Simulation summary

BaCa$_{2}$S$_{3}$ (space group Immm, no. 71) by DFT-PBEsol => V/N 26.6 Å^3/atom
RbCdAs (space group P4/nmm, no. 129) by PET-MAD-S 1.6 (machine-learned potential) => V/N 29.6 Å^3/atom
KScSe$_{2}$ (space group R-3m, no. 166) by DFT-PBEsol => V/N 25.3 Å^3/atom
Hf$_{2}$GeN (space group P6$_{3}$/mmc, no. 194), -2.4% biaxial strain parallel to (0001) by DFT-PBEsol => V/N 14.6 Å^3/atom
titanium diselenide (TiSe$_{2}$) (space group P2$_{1}$/c, no. 14) by GAM => V/N 22.7 Å^3/atom; vs experiment: TiSe2 (P-3m1): volume 21.80 Å³/atom (diffraction)
Ca$_{2}$ZrGeN$_{4}$ (space group P2/m, no. 10), pressure: 4 GPa by MACE-MPA-0 (machine-learned potential) => V/N 12.3 Å^3/atom
WPt2 (space group Immm), -0.75% uniaxial strain along [100] by r2SCAN+SOC => V/N 15.1 Å^3/atom
VPd$_{7}$ (space group Fm-3m, no. 225) by DFT (r2SCAN) => V/N 14.8 Å^3/atom
FrFeF$_{6}$ (space group R-3, no. 148) by DFT (r2SCAN) => V/N 17.4 Å^3/atom
BaPtCdSn$_{2}$ (space group Imm2, no. 44) by MACE-MPA-0 (machine-learned potential) => V/N 27.6 Å^3/atom
Li2UO4 (space group I4/mmm) by r2SCAN+D3(BJ) => V/N 13.8 Å^3/atom; vs experiment: Li2UO4 (Pnma): volume 11.73 Å³/atom (diffraction)
W6AlGa2C3 (space group Cm) by HSEsol => V/N 12.7 Å^3/atom
In$_{4}$N$_{3}$Sb (space group Pmm2, no. 25) by DFT (r2SCAN) => V/N 19.1 Å^3/atom
φ-AgIn$_{2}$, -3% biaxial strain parallel to (110) by hybrid DFT (HSE06) => V/N 22.2 Å^3/atom; vs experiment: unstrained AgIn2 (I4/mcm): volume 22.17 Å³/atom (diffraction)
Hf4AgC2S (space group P-6m2) by HSE03 => V/N 15.9 Å^3/atom
nickel carbodiimide (NiCN$_{2}$) (space group Cmcm, no. 63) by hybrid DFT (HSE06) => V/N 10.0 Å^3/atom; vs experiment: NiCN2 (P63/mmc): volume 9.98 Å³/atom (293 K, diffraction)